DFT results

PBEsol predicts that tetragonal WSr₂O₄ (space group I4/mmm) (at 6 GPa) has an a-axis length of 3.861 Å, a c of 12.65 Å, a ρ_calc of 7.454 g/cm³, a mean distance to the closest neighbouring atom of 2.095 Å and an average distance from the W site to its 6 nearest neighbors of 1.981 Å.
PBE predicts that rhombohedral Nb₃VN₄ (space group R-3m) has an a-axis length of 3.076 Å, a c of 30.15 Å, a ρ_calc of 7.776 g/cm³, a mean distance to the closest neighbouring atom of 2.164 Å, a d_min(V–first shell) of 2.108 Å and a longest V bond length in the first coordination shell of 2.108 Å.
PBE gives monoclinic AlInO₃ (space group Cm) (uniaxially strained by -1.5% along [001]) an a-axis length of 12.26 Å, a unit-cell edge length b of 3.132 Å, a c of 6.373 Å, a ρ_calc of 5.374 g/cm³, a mean distance to the closest neighbouring atom of 1.915 Å and a d_min(Al–first shell) of 1.818 Å.
r2SCAN predicts that monoclinic SiGe₂N₄ (space group P2₁/m) has an a-axis length of 7.877 Å, a unit-cell edge length b of 3.020 Å, a c of 7.900 Å, a ρ_calc of 4.661 g/cm³, a mean distance to the closest neighbouring atom of 1.774 Å and a lattice parameter β (conventional cell) of 119.6 deg.
PBEsol gives orthorhombic Ti₂GaTlS₆ (space group Pmm2) (ε_biax = +0.8% in the (001) plane) an a-axis length of 4.822 Å and a ρ_calc of 4.124 g/cm³.
PBE gives YNdO3 (space group P3m1) (at 4 GPa) an a-axis length of 3.714 Å, a c of 5.909 Å, a ρ_calc of 6.614 g/cm³, a mean distance to the closest neighbouring atom of 2.307 Å, a d_min(Y–first shell) of 2.210 Å and a longest Y bond length in the first coordination shell of 2.268 Å.
PBEsol gives rhombohedral AlCoO₃ (space group R-3) (at 3 GPa) an a-axis length of 4.769 Å, a c of 12.80 Å, a ρ_calc of 5.293 g/cm³, a mean distance to the closest neighbouring atom of 1.856 Å, a d_min(Co–first shell) of 1.895 Å and a longest Co bond length in the first coordination shell of 1.901 Å.
r2SCAN+D3(BJ) predicts that monoclinic Sn₅MgO₆ (space group Pm) (at 5 GPa) has an a-axis length of 5.551 Å, a unit-cell edge length b of 3.144 Å, a c of 11.24 Å, a ρ_calc of 6.151 g/cm³, a mean distance to the closest neighbouring atom of 2.057 Å and a d_min(Mg–first shell) of 1.919 Å.
PBEsol gives trigonal Ga₂InAs₃ (space group P3m1) an a-axis length of 4.104 Å, a c of 10.09 Å, a ρ_calc of 5.402 g/cm³ and a mean distance to the closest neighbouring atom of 2.479 Å.
PBEsol gives hexagonal MoTiN₂ (space group P-6) (ε_biax = +3% in the (0001) plane) an a-axis length of 5.211 Å, a c of 5.469 Å, a ρ_calc of 6.655 g/cm³, a mean distance to the closest neighbouring atom of 2.041 Å, a d_min(N–first shell) of 2.000 Å and a longest N bond length in the first coordination shell of 2.126 Å.
PBEsol gives rhombohedral Al₃Ga₄Sb₇ (space group R3m) an a-axis length of 4.342 Å, a c of 74.38 Å, a ρ_calc of 4.972 g/cm³ and a mean distance to the closest neighbouring atom of 2.654 Å.
PBE gives orthorhombic ordered Mg₀.₅Zn₀.₅O (space group Pmn2₁) an a-axis length of 3.302 Å, a unit-cell edge length b of 5.673 Å, a c of 5.243 Å, a ρ_calc of 4.115 g/cm³, a mean distance to the closest neighbouring atom of 1.990 Å and a d_min(O–first shell) of 1.985 Å.
PBEsol gives tetragonal PtH₄ (space group I4₁md) an a-axis length of 5.270 Å, a c of 5.572 Å, a ρ_calc of 8.547 g/cm³, a mean distance to the closest neighbouring atom of 1.614 Å, a d_min(Pt–first shell) of 1.563 Å and a longest Pt bond length in the first coordination shell of 1.837 Å.
PBE+D3(BJ) gives monoclinic WSSe (space group Pm) an a-axis length of 5.565 Å, a unit-cell edge length b of 3.215 Å, a c of 12.52 Å, a ρ_calc of 8.747 g/cm³, a mean distance to the closest neighbouring atom of 2.449 Å and a lattice parameter β (conventional cell) of 90.44 deg.
PBE predicts that rhombohedral Cu₃TeS₃Cl (space group R3m) has an a-axis length of 7.438 Å, a c of 10.33 Å, a ρ_calc of 4.527 g/cm³, a mean distance to the closest neighbouring atom of 2.332 Å, a d_min(S–first shell) of 2.291 Å and a longest S bond length in the first coordination shell of 2.446 Å. Experimentally, it has a = 7.35, c = 10.387 Å (diffraction).
PBEsol predicts that orthorhombic Al₈CuNiIr₂ (space group C222) has an a-axis length of 5.036 Å, a unit-cell edge length b of 8.435 Å, a c of 8.440 Å, a ρ_calc of 6.692 g/cm³ and a mean distance to the closest neighbouring atom of 2.526 Å.
PBEsol gives monoclinic Al₂Ga₂P₃As (space group Pm) (ε_biax = +2.4% in the (100) plane) an a-axis length of 6.691 Å, a unit-cell edge length b of 3.991 Å, a c of 6.905 Å, a ρ_calc of 3.463 g/cm³, a mean distance to the closest neighbouring atom of 2.386 Å and a d_min(Al–first shell) of 2.390 Å.
r2SCAN gives LaIrP (space group I41md) (-0.75% biaxial strain in the (110) plane) an a-axis length of 4.169 Å, a c of 14.16 Å, a ρ_calc of 9.774 g/cm³, a mean distance to the closest neighbouring atom of 2.618 Å, a d_min(Ir–first shell) of 2.383 Å and a longest Ir bond length in the first coordination shell of 2.385 Å. Measurements on unstrained LaIrP (I41md) find a = 4.149, c = 14.278 Å (X-ray diffraction).
PBEsol predicts that monoclinic Ti₃Nb₅N₈ (space group P2/m) has an a-axis length of 5.299 Å, a unit-cell edge length b of 3.047 Å, a c of 10.13 Å, a ρ_calc of 7.434 g/cm³, a mean distance to the closest neighbouring atom of 2.129 Å and a lattice parameter β (conventional cell) of 100.4 deg.
rev-vdW-DF2 gives hexagonal VSeTe (space group P-6m2) (ε_biax = -3.6% in the (0001) plane) an a-axis length of 3.320 Å, a c of 13.49 Å, a ρ_calc of 6.643 g/cm³, a mean distance to the closest neighbouring atom of 2.584 Å, a d_min(Se–first shell) of 2.491 Å and a longest Se bond length in the first coordination shell of 2.491 Å.
PBEsol gives NbTi3C2Si2 (space group Pmm2) (-0.5% biaxial strain in the (010) plane) an a-axis length of 2.941 Å, a unit-cell edge length b of 5.658 Å, a c of 6.436 Å, a ρ_calc of 4.910 g/cm³, a mean distance to the closest neighbouring atom of 2.264 Å and a d_min(Si–first shell) of 2.617 Å.
PBEsol predicts that Sn3SiC4 (space group P-43m) has an a-axis length of 4.855 Å, a ρ_calc of 6.272 g/cm³ and a mean distance to the closest neighbouring atom of 2.017 Å.
PBEsol gives orthorhombic Sn₂Mg₂STe₃ (space group Pmmm) (ε_biax = +4.5% in the (001) plane) an a-axis length of 4.375 Å, a unit-cell edge length b of 6.353 Å, a c of 8.164 Å, a ρ_calc of 5.129 g/cm³, a mean distance to the closest neighbouring atom of 2.955 Å and a d_min(S–first shell) of 2.865 Å.
PBE predicts that Nb8AsP7 (space group C2) (+1% uniaxial strain along [100]) has an a-axis length of 4.805 Å, a unit-cell edge length b of 11.41 Å, a c of 9.508 Å, a ρ_calc of 6.594 g/cm³, a mean distance to the closest neighbouring atom of 2.539 Å and a d_min(As–first shell) of 2.591 Å.
PBE+D3(BJ) predicts that trigonal Pt₃S₂Se₄ (space group P3m1) (ε_biax = +1% in the (0001) plane) has an a-axis length of 3.746 Å, a c of 14.05 Å, a ρ_calc of 9.386 g/cm³, a mean distance to the closest neighbouring atom of 2.485 Å, a d_min(Se–first shell) of 2.509 Å and a longest Se bond length in the first coordination shell of 2.520 Å.
r2SCAN predicts that a two-dimensional crystal of ordered W₀.₂₅Mo₀.₇₅S₂ (uniaxially strained by +1.5% along a shortest lattice vector) has an a-axis length of 3.231 Å, a unit-cell edge length b of 10.99 Å, a mean distance to the closest neighbouring atom of 2.402 Å, a height difference Δz between the highest and lowest atoms of 3.100 Å, a d_min(W–first shell) of 2.397 Å and a longest W bond length in the first coordination shell of 2.417 Å.
PBE predicts that orthorhombic AlInAsSb (space group Pmm2) has an a-axis length of 4.348 Å, a unit-cell edge length b of 4.398 Å, a c of 6.205 Å, a ρ_calc of 4.737 g/cm³ and a mean distance to the closest neighbouring atom of 2.617 Å.
PBE gives monoclinic rubidium germanium iodide (space group P2₁/m) an a-axis length of 6.853 Å, a unit-cell edge length b of 8.452 Å, a c of 8.512 Å, a ρ_calc of 3.864 g/cm³, a mean distance to the closest neighbouring atom of 2.968 Å and a lattice parameter β (conventional cell) of 110.1 deg.
PBE gives tetragonal Pt₂PbS₂Te (space group P-4m2) an a-axis length of 3.620 Å, a c of 22.99 Å, a ρ_calc of 8.698 g/cm³, a mean distance to the closest neighbouring atom of 2.481 Å, a d_min(Te–first shell) of 2.571 Å and a longest Te bond length in the first coordination shell of 2.571 Å.
PBE+U gives rhombohedral MnLi₃F₇ (space group R3m) an a-axis length of 6.107 Å and a c of 13.42 Å.
PBEsol gives tetragonal Zr₂GeSiO₈ (space group I-4) an a-axis length of 4.805 Å, a c of 10.50 Å, a ρ_calc of 5.630 g/cm³ and a mean distance to the closest neighbouring atom of 1.790 Å.
PBE gives K2AgAsI6 (space group Fm-3m) (at 2 GPa) an a-axis length of 11.41 Å, a ρ_calc of 4.566 g/cm³, a mean distance to the closest neighbouring atom of 3.073 Å and an average distance from the As site to its 6 nearest neighbors of 2.825 Å.